Calculated properties

trigonal FeKO₆Cl (P312) by r2SCAN+rVV10 => computed bandgap energy 0.78 eV
hexagonal RbC (P-62m) by evGW0@PBEsol => computed bandgap energy 5.82 eV
K2NiF4-type Rb2MgF4 (I4/mmm), +3% uniaxial strain along [100], other dimensions held by AM05 => computed bandgap energy 6.28 eV
tetragonal AlGa₂N₃ (I-4m2), -1.5% isotropic strain within the (110) plane by LDA => computed bandgap energy 2.59 eV [expt.: AlGa2N3 (alloy, P63mc): band gap = 4.09 eV (film, photoluminescence peak)]
monoclinic CdSbI (P2₁/m) by r2SCAN+D3(BJ) => computed bandgap energy 0.38 eV
monoclinic SnPbO₃ (C2/m) by N12 => computed bandgap energy 1.88 eV [expt.: SnPbO3 (Fd-3m): band gap = 2.8 eV (powder, UV-vis diffuse reflectance)]
SrPdAuSiGe (C2) by HSE06 => computed bandgap energy 0.00 eV
monoclinic NbLaBa₂O₆ (C2/m), +2% uniaxial deformation along [010], cell otherwise fixed by DD-RSH-CAM+SOC => computed bandgap energy 5.72 eV